Task: estimate the PBEsol result for Mg3PbSe4 (#215) (remark: doubtful).
Answer: me* 5.19 m_e

Task: estimate the LDA result for YScGa2N4 (#99).
Answer: calculated band-gap energy 0.3 eV

Task: estimate the PBE result for YInN2 (#115).
Answer: volume per atom 17 Å3/atom

Task: estimate the HSE06@PBE result for cesium auride (CsAu) (#221).
Answer: calculated band-gap energy 1.0 eV
In experiments on it, the optical gap is 2.6 eV (CsCl type, 298 K).

Q: What does PET-MAD-S 1.6 (machine-learned potential) give for Al4AsP3 (#115)?
A: The K0 is 76 GPa.

Q: What does PET-OMAD-S (machine-learned potential) give for Heusler ZrCu2Al?
A: The longitudinal wave speed cL in a polycrystal is 5.077 km s⁻¹, the vt (polycrystal) is 2.363 km s⁻¹ and the Debye characteristic temperature from elastic data is 323.6 K.

Task: estimate the PBEsol result for Na2HCl (#123) (remark: doubtful: the cell and its end members may not have kept one structure).
Answer: alloy formation enthalpy from the Fm-3m parent compounds NaCl and NaH 67.36 meV/atom

Q: What does r2SCAN give for Hf2RuC (#194)?
A: The electrical resistivity at 300 K is 33 uOhm cm.

Q: What does PBEsol give for CsCl-type GaRu (remark: without LO-TO splitting)?
A: The ω_max(Γ) is 223 cm⁻¹.

Q: What does PBEsol give for TiSiC2 (P-4m2) (remark: without LO-TO splitting)?
A: The ω_max(Γ) is 760 cm⁻¹.

Task: estimate the PBEsol result for TiTaAl2 (#139).
Answer: wavenumber of the lowest-lying optical phonon at the Brillouin zone centre (negative if imaginary) 135.8 cm⁻¹, phonon-induced electrical resistivity parallel to the basal plane at 300 K 18.75 uOhm cm, 300 K lattice-scattering resistivity along c 18.92 uOhm cm, dimensionless electron–phonon coupling λel-ph 0.443 and mean free path of electrons at 300 K 6.455 nm

Q: What does r2SCAN give for hcp Ag (P63/mmc) (at 1.5 GPa)?
A: The calculated band-gap energy is 0.0 eV.
When Ag (phase not stated) at ambient pressure is measured, the band gap is 0 eV (a metal, no gap).

Task: estimate the LDA result for zinc-blende HgSe (F-43m).
Answer: volume per atom 28 Å3/atom
In the lab, it shows a volume of 28.07 Å³/atom (diffraction).

Task: estimate the PBEsol result for BaMg2Sb2 (#164).
Answer: E_form -0.8 eV atom⁻¹

Q: What does PBEsol give for CuNiAl2 (#225)?
A: The ρ is 5.973 g/cm^3, the nearest-neighbor distance averaged over all atoms is 2.515 Å, the unit cell dimension a is 5.808 Å and the mean bond length between the Cu site and its 8 nearest neighbours is 2.515 Å.

Task: estimate the LDA result for Al3S2 (#155).
Answer: DOS within ~0.2 eV of EF 0.381 states/eV per atom, elastic modulus C11 56.10 GPa, elastic modulus C12 69.88 GPa, elastic modulus C13 14.23 GPa, elastic modulus C33 91.93 GPa and elastic modulus C44 -3.40 GPa